Computed values

Crystal & Space group & Case & Theory & Remark & Result & expt. \\
\hline
TaNb6MoC4 & P3m1 & - & r2SCAN+SOC & - & DOS within ~0.4 eV of E$_{F}$ 0.390 states/eV per atom & - \\
MnPt$_{2}$Al$_{4}$ & R-3m, rhombohedral & neutral interstitial Al (Al$_\text{i}$), 28-atom supercell & DFT-r2SCAN & - & max. displacement of host atoms 0.233 Å & - \\
V$_{2}$Mn$_{3}$CoSi$_{2}$ & R3m, rhombohedral & - & DFT-r2SCAN & - & lattice constant a 3.958 Å; c-axis length 19.38 Å; mass density 7.232 g/cc; mean nearest-neighbour (NN) spacing 2.397 Å; shortest interatomic distance 2.359 Å & - \\
V2AgO6 & P-1 & (100) surface, 13.8 Å film & DFT-PBEsol & - & largest local magnetic moment (spin contribution) 0.403 Bohr magnetons & - \\
MgCd5S6 & R3 & Sb substituting for S (site 4 of 4), 4.17% Sb & DFT-r2SCAN & - & net magnetic moment of the simulation cell (spin only) 1 Bohr magnetons; largest local magnetic moment (spin contribution) 0.303 Bohr magnetons & - \\
Ge$_{5}$Si$_{2}$C & Pm, monoclinic & As on the Ge site (AsGe) (site 3 of 5), 1-in-20 replacement & GFN1-xTB (tight binding) & doubtful: a missing or small moment may come from starting with too little spin, or none & DOS within ~0.4 eV of E$_{F}$ 0.240 states/eV per atom & - \\
Hf$_{4}$NiAl & P4/mcc, tetragonal & neutral Hf vacancy (VHf), 24-atom supercell & DFT-HSE06 & - & DOS within ~0.4 eV of E$_{F}$ 0.714 states/eV per atom & - \\
ilmenite magnesium titanate & - & Cr on the Ti site (CrTi), 1-in-8 replacement & DFT-HSE06 & - & calculated largest E$_{g}$ near the Fermi energy 2.828 eV; calculated HOMO-LUMO energy gap ΔE$_{HL}$ 2.828 eV; net magnetic moment of the simulation cell (spin only) 2 Bohr magnetons; largest local magnetic moment (spin contribution) 1.747 Bohr magnetons & undoped MgTiO3 (R-3): band gap 3.7 eV (298 K) \\
Zr$_{2}$Pd$_{2}$AlSb & I-42d, tetragonal & (110) face, film thickness 8.8 Å & WC & doubtful: it includes the strain energy of another functional's geometry & γ$_{surf}$ 1.9 J/m2 & - \\
Ti4RhAg & P4/mmm & (110) surface, 4.2 Å film & HISS & - & vacuum work function 4.0 eV & - \\
Cd$_{6}$HgS$_{3}$Te$_{4}$ & R3m, rhombohedral & neutral S vacancy (VS) (site 3 of 3), 42-atom supercell, elemental reference states & DFT-PBEsol & - & E$_{f}$ 2.6 eV & - \\
Mg$_{3}$Ga$_{2}$Al & Ibam, orthorhombic & (010) face, film thickness 7.1 Å & DFT-PBEsol & - & γ$_{surf}$ 0.7 J/m2 & - \\
CoPd & Pmma, orthorhombic & - & r2SCAN-L & - & net magnetization 1.1 μ_B/atom & CoPd (Fm-3m): saturation moment per atom 1.16 μB (extrapolated to 0 K and infinite field, magnetic induction) \\
UFeSi & Pnma, orthorhombic & - & DFT-r2SCAN & - & average volume per atom 15 A^3/atom & volume 16.23 Å³/atom (diffraction) \\
KNiIrCl6 & P312 & neutral Cl interstitial, 27-atom cell, from the pure elements & DFT-r2SCAN & - & E$_{f}$ 0.8 eV & - \\
Nb6Mn3O11 & P-3m1 & neutral Ar interstitial, 40-atom cell, from the pure elements & DFT-PBEsol & not the ground state & E$_{f}$ 5.3 eV & - \\